DFT results

## ErTl(110) in Pm-3m, 5.3 Å slab
PBEsol results
magnetic moment per atom: 1.19 μB per atom

## Fe3Pt in I4/mmm
MEAM (force field) results
remark: without LO-TO splitting
top zone-centre optical mode: 232 1/cm

## Ni$_6$Zn$_2$C(111) in Fm-3m, 8.3 Å slab
HSE06 results
calculated E$_{gap}$: 0.00 eV

## FePd$_2$Ni$_5$ in Pbam, neutral Fe-on-Ni antisite (Fe$_{Ni}$) (site 3 of 3), 32-atom supercell
r2SCAN results
average outward breathing displacement of the defect's nearest neighbours: 0.008 Å
maximum host-atom displacement Δr$_{max}$: 0.059 Å

## LaYPo2 in P4/mmm
r2SCAN-L results
remark: doubtful: the cell and its end members may not have kept one structure
alloy formation enthalpy from the Fm-3m parent compounds LaPo and YPo: 26.21 meV/atom

## ordered Mg$_{0.125}$Cd$_{0.875}$Te in Fmm2, Te-site Sb (Sb$_{Te}$) (site 1 of 4), 1 in every 24 substituted
r2SCAN results
unit cell dimension a: 9.260 Å
b: 18.46 Å
cell parameter along the c axis: 13.11 Å
average distance from the dopant site to its 4 nearest neighbors: 2.762 Å
relative variation of the volume per atom: -0.103 %

## alpha-gallium dibromide(001), 10.0 Å slab
SOGGA results
ionization potential: 6.57 eV

## Zr$_8$Ni$_3$Au in C222, Ni-site Cu (Cu$_{Ni}$) (site 1 of 3), 1 in every 9 substituted
HSE06 results
remark: doubtful: it includes the strain energy of another functional's geometry
energy of substitution: 0.75 eV

## Hf2SnGeO8 in Pmmm, Cl substituting for O (next to 1 Hf and 2 Sn), 1 in 24
r2SCAN results
unit cell dimension a: 3.205 Å
b: 6.597 Å
cell parameter along the c axis: 6.941 Å
average distance from the dopant site to its 3 nearest neighbors: 2.412 Å
relative variation of the volume per atom: 4.577 %

## Ag$_3$GaAl$_2$ in Pmmn, neutral Al-site vacancy (V$_{Al}$), 24-atom host supercell, chemical potentials taken from the elemental phases
HSE06 results
remark: doubtful: it includes the strain energy of another functional's geometry
defect formation energy: 0.63 eV

## Ra$_2$LaOsO$_6$(110) in Fm-3m, 12.2 Å slab
PBEsol results
remark: not the ground state
near-Fermi-level density of states (DOS, window half-width ≈ 0.2 eV): 0.359 states/eV per atom
spin polarisation of the electronic states near the Fermi level: -25.03 %
largest local spin magnetic moment μ$_{spin}$: 1.221 μB

## ordered Cd$_{0.75}$Hg$_{0.25}$S$_{0.5}$Se$_{0.5}$(11-20) in R3m, 6.3 Å slab
HSE06 results
calculated E$_g$^dir: 2.214 eV

## MnPd$_9$Ga$_2$ in P4/mmm, neutral Pd-site vacancy (V$_{Pd}$) (site 3 of 4), 48-atom supercell
r2SCAN results
remark: not the ground state
near-Fermi-level density of states (DOS, window half-width ≈ 0.4 eV): 0.716 states/eV per atom
spin polarisation of the electronic states near the Fermi level: -1.91 %
largest local spin magnetic moment μ$_{spin}$: 4.221 μB

## LaCoAl(001) in P2$_1$/c, 10.1 Å slab
r2SCAN results
specific surface energy: 1.30 J/m2

## Nb$_3$CN$_2$(10-10) in P-62m, 8.9 Å slab
PET-OMAD-S (machine-learned potential) results
specific surface energy: 2.72 J/m2

## wurtzite ZnO in P63mc, Nb substituting for Zn, 1 in 18
HSE06 results
remark: doubtful: the moment doesn't fit the electron count, so bands are partly filled on this k-mesh
calculated largest energy gap near the Fermi level: 2.360 eV
calculated ε(lowest unoccupied) − ε(highest occupied): 0.000 eV
total spin magnetic moment of the cell: 2 μB
largest local spin magnetic moment μ$_{spin}$: 1.515 μB
measured: undoped ZnO (P63mc): band gap = 3.28 eV (powder, 300 K, photoluminescence)

## AgAuCuSn(010) in P2$_1$/m, 9.0 Å slab
HSE06 results
vacuum work function: 4.49 eV

## Fe6CoNi3 in P4mm
PBEsol+DMFT results
maximum PM-phase persistent d-shell moment: 2.190 μB
max. d-shell μ$_{inst}$: 2.562 μB

## Y5Ag in P4/mmm, Ta substituting for Y (site 1 of 3), 1 in 20
MS-PBEl results
remark: doubtful: it includes the strain energy of another functional's geometry
energy of substitution: 1.43 eV

## L12-ordered CoPt$_3$, Co-site Zn (Zn$_{Co}$), 1 in every 8 substituted
HSE06 results
near-Fermi-level density of states (DOS, window half-width ≈ 0.4 eV): 0.556 states/eV per atom
spin polarisation of the electronic states near the Fermi level: -1.38 %
largest local spin magnetic moment μ$_{spin}$: 2.509 μB

## MgZr$_5$ScSn in Amm2
PBEsol results
calculated E$_{gap}$: 0.00 eV

## YAlCO in R-3m, neutral Al-site vacancy (V$_{Al}$), 32-atom host supercell, chemical potentials taken from the elemental phases
HSE06 results
remark: doubtful: it includes the strain energy of another functional's geometry
defect formation energy: 6.59 eV

## Ba$_3$LaFe$_2$O$_9$ in P-3m1, neutral Ba-site vacancy (V$_{Ba}$) (12-fold site), 30-atom supercell
r2SCAN results
near-Fermi-level density of states (DOS, window half-width ≈ 0.4 eV): 0.182 states/eV per atom
spin polarisation of the electronic states near the Fermi level: 3.78 %
total spin magnetic moment of the cell: 12.82 μB
largest local spin magnetic moment μ$_{spin}$: 2.667 μB

## VPd$_5$As in P4/mmm, neutral Pd-site vacancy (v$_{Pd}$) (12-fold site), 28-atom supercell
r2SCAN results
average outward breathing displacement of the defect's nearest neighbours: -0.045 Å
maximum host-atom displacement Δr$_{max}$: 0.065 Å

## Fe$_2$Ge, film with its surfaces parallel to the (10-10) planes, thickness ≈ 11 Å, Pt substituted for the outermost Fe
BLYP results
vacuum work function: 4.60 eV

## scandium oxybromide (ScOBr) in Pmmn
HSE06+D3(BJ) results
calculated E$_g$^dir: 4.902 eV

## W2MoSiC4 in P3m1, Ge substituting for C (next to 3 Mo and 1 W), 1 in 16
HSE06 results
near-Fermi-level density of states (DOS, window half-width ≈ 0.4 eV): 0.330 states/eV per atom

## Rb$_2$NaHoF$_6$ in I4/m
HISS results
calculated largest energy gap near the Fermi level: 8.651 eV
calculated ε(lowest unoccupied) − ε(highest occupied): 8.651 eV
largest local spin magnetic moment μ$_{spin}$: 3.932 μB

## rock salt neptunium monotelluride, Te-site I (I$_{Te}$), 1 in every 16 substituted
r2SCAN results
near-Fermi-level density of states (DOS, window half-width ≈ 0.4 eV): 1.484 states/eV per atom
spin polarisation of the electronic states near the Fermi level: 70.82 %
total spin magnetic moment of the cell: 71.05 μB
largest local spin magnetic moment μ$_{spin}$: 4.185 μB

## Pt4GaSn in P4/mmm, neutral Pt-on-Ga antisite, 24-atom cell, from the pure elements
HSE06 results
remark: doubtful: it includes the strain energy of another functional's geometry
defect formation energy: 3.31 eV

## ordered W$_{0.5}$Mo$_{0.5}$Te$_2$, W-site Ta (Ta$_{W}$) in a sheet, 1 in every 6 substituted
r2SCAN results
vacuum work function: 5.07 eV

## Rh$_6$CrReAs$_8$ in Cm
PET-OMat-S (machine-learned potential) results
ΔH$_f$: -0.35 eV/atom